formula, space group, case, method, remark, cell volume per atom [A^3/atom], observed
TaTi₂SiGe₅, C2, -, r2SCAN, -, 15.5, -
MoRu2Co, Pmm2, -, SOGGA, -, 12.9, -
GaMg₂SbN₄, Pmc2₁, -, PBEsol, -, 13.0, -
CaO₂ (calcium peroxide), Pa3̄, -, r2SCAN+D4, -, 13.2, -
intermetallic Ti₂Ni₇, Fmmm, -, r2SCAN, -, 11.6, -
C10H9BrClNO2, P21, at 8 GPa, r2SCAN+rVV10+SOC, doubtful: the cell isn't fully relaxed, 8.3, "C10H9BrClNO2 (P21) at ambient pressure: volume = 10.69 Å³/atom (110 K, diffraction)"
Sb2O3, P21/m, at 4 GPa, rev-vdW-DF2, -, 15.6, Sb2O3 (Fd-3m) at ambient pressure: volume = 17.10 Å³/atom (diffraction)
intermetallic Lu₂Pt₂In, P4/mbm, -, PBEsol, -, 20.4, -
NbCu2CoAl2, Pmma, -, LDA, -, 12.6, -
ordered Ge₁.₅Si₁.₅N₄, C2, -, HSE06, -, 10.3, -
RuO₄ (ruthenium tetroxide), C2/c, biaxially strained by +2% in the (001) plane, rev-vdW-DF2, -, 15.8, -
ZrFeCo, Imma, -, PBEsol, doubtful: it relaxed to a cell whose proportions differ from the given one's by over 8%, 13.5, -
BiCsSSe, R3m, biaxially strained by -1.6% in the (0001) plane, PET-OMat-S (machine-learned potential), -, 32.4, -
CoPt4Ni3, I4/mmm, -, WC, -, 13.0, -
VCuO₂ (vanadium copper oxide), P6₃/mmc, -, PBEsol, -, 9.9, -
FeAuSb4, P2/m, -, WC, -, 22.8, -
Al₆GaN₄As₃, R3m, -, PBEsol, -, 15.0, -
cubic antiperovskite Ca₃GeO, Pm3̄m, biaxially strained by +2% in the (001) plane, PBEsol, -, 21.1, unstrained Ca3GeO (Pm-3m): volume = 21.14 Å³/atom (diffraction)
NaAuI6, P-1, -, PET-OMAD-S (machine-learned potential), -, 41.1, -
Sr₃SiO, Imma, biaxially strained by -0.5% in the (100) plane, PBEsol, -, 24.6, unstrained Sr3SiO (Pnma): volume = 25.54 Å³/atom (diffraction)
intermetallic AuPd₅Sn₆, P3̄m1, -, r2SCAN, -, 20.6, -
PbMgSSe, P6̄m2, biaxially strained by -0.8% in the (0001) plane, PET-MAD-S 1.6+D3(BJ) (machine-learned potential), -, 22.9, -
CaFeSi2, Cmcm, at 7.5 GPa, PBEsol, -, 15.5, -
PbSnSe2, Amm2, -, LDA, -, 25.9, -
Au₃Si (gold silicide), Pm3̄m, -, MACE-MPA-0 (machine-learned potential), -, 17.4, -
V3Cr5, P4/mmm, -, MACE-MPA-0 (machine-learned potential), -, 12.3, -
RbZnP (rubidium zinc phosphide), P6̄m2, -, HSE06, -, 26.6, -
ordered Hf₀.₇₅Zr₀.₂₅Sb₀.₅As₀.₅, P3̄m1, -, PET-OMAD-S (machine-learned potential), -, 21.3, -
intermetallic SrMg₂Ag₄, I4/mmm, under uniaxial strain of +3% in the [110] direction, r2SCAN, -, 21.5, -
intermetallic MoCo₄Al₅, P4/mmm, biaxially strained by -2% in the (100) plane, r2SCAN, -, 11.8, -
intermetallic Sr₂Zn₄Ga₃Sn, P4̄m2, -, PET-MAD-S 1.6 (machine-learned potential), -, 21.0, -
intermetallic CuInSn, R3m, -, SevenNet-0 (machine-learned potential), -, 22.0, -